At the DFT-PBEsol level, MgAu3 (space group I4/mmm, #139) shows a volume of 16.9 Å^3/atom. In experiments on MgAu3 (Cmcm), the volume is 16.92 Å³/atom (diffraction). At the r2SCAN+rVV10 level, Sn2NbTe6 (space group C2/m) shows a lowest zone-center optical phonon frequency (negative if imaginary) of -76.83 1/cm. According to DFT (LDA), BaMnGe (space group P4/nmm, #129) (-3% isotropic strain within the (100) plane) has a computed band-gap energy of 0.00 eV. According to DFT-r2SCAN, Nb2V2GeSi (space group P4mm) has a volume of 15.0 Å^3/atom. At the DFT-PBEsol level, Na2HgSiS2Se2 (space group C2, #5) shows a computed Eg (direct) of 1.525 eV. According to PET-MAD-S 1.6 (machine-learned potential), HfSn2GeO8 (space group Pmmm, #47) has a G_VRH of 103.1 GPa, a Hill Young's modulus EH of 266.8 GPa, a Voigt-Reuss-Hill Poisson ratio ν_VRH of 0.294, a longitudinal wave velocity of the polycrystalline aggregate of 6.921 km/s, a polycrystalline shear wave velocity of 3.741 km/s and an elastic Debye temperature θD of 549.5 K. According to LDA (VWN), ordered Sn0.75Ge0.25Te (space group R3m, #160) (remark: doubtful: it includes the strain energy of another functional's geometry) has an alloy formation enthalpy from the R3m parent compounds GeTe and SnTe of 17.52 meV per atom. According to HSE12s, TiMoC2 (space group R3m, #160) has a computed band-gap energy of 0.00 eV.